Computed values

Task: estimate the r2SCAN+rVV10 result for CoNiSn4 intermetallic (P4/mmm).
Answer: calculated E_gap 0.00 eV

Q: What does LAK give for KNaZn2F6 (potassium sodium zinc fluoride) (Fm-3m) ([001] axis strained uniaxially by +1.5%)?
A: The calculated E_gap is 4.16 eV.

Experimentally, unstrained SrSnO3 (Pnma) has a band gap of 3.9 eV (powder, 295 K, UV-Vis-NIR reflectance).
Q: What does GW (G0W0 from PBE) give for cubic SrSnO3 (Pm-3m) (on the lattice of BaSnO3)?
A: The calculated E_gap is 2.24 eV.

Task: estimate the PBE+D3 result for BaPbSn2O6 (barium lead tin oxide) (I-42m) (at the lattice parameters of SrPbSn2O6).
Answer: calculated E_gap 1.11 eV

Q: What does TPSS give for Ag1 B2 Li1 Si2 (P-3m1) (at the lattice parameters of LiCuB2Si2)?
A: The calculated E_gap is 0.00 eV.

Q: What does LDA give for NiIrCl6 (nickel iridium chloride) (C2)?
A: The calculated E_gap is 0.00 eV.

Task: estimate the HSE06 result for ordered Ga0.5Al0.5N (P3m1).
Answer: calculated E_gap 4.13 eV

Task: estimate the PBEsol result for Ta3VC4 (tantalum vanadium carbide) (Cmmm).
Answer: calculated E_gap 0.00 eV

Q: What does HSE06@PBE give for MgCd2ZnS4 (P3m1) (+1.5% biaxial strain in the (0001) plane, other dimensions held)?
A: The calculated E_gap is 2.57 eV.

Task: estimate the PBE result for Hf2ZrSnO8 (hafnium zirconium tin oxide) (Pmm2).
Answer: calculated E_gap 2.44 eV

Task: estimate the LDA result for As1 I1 Mg2 (R3m) (+3% equibiaxial strain in (0001), other strain components zero).
Answer: calculated E_gap 0.64 eV

In experiments on SnSSe (alloy, P-3m1), the band gap is 1.59 eV (nanostructure, diffuse reflectance).
Task: estimate the LDA result for Janus SnSSe (P3m1) (P3m1 order with 50% unlike pairs).
Answer: calculated E_gap 0.51 eV

As measured, Na3Sb (hexagonal, Na3As type, P63/mmc) has a band gap of 1.1 eV (n-type).
Q: What does GW (G0W0 from PBE) give for hexagonal Na3Sb (at 0.5 gigapascals)?
A: The calculated E_gap is 0.99 eV.

Task: estimate the PBE+D3(BJ) result for Al1 As1 B1 N1 (P-6m2).
Answer: calculated E_gap 0.59 eV

Task: estimate the LDA result for Nb1 Re1 S2 Se2 (R3m) ((0001) biaxial strain, ε = +3%).
Answer: calculated E_gap 0.00 eV

Task: estimate the PBE result for Pb2HfTiO6 (lead hafnium titanium oxide) (P4/mmm) (at the lattice parameters of Pb2HfZrO6).
Answer: calculated E_gap 1.50 eV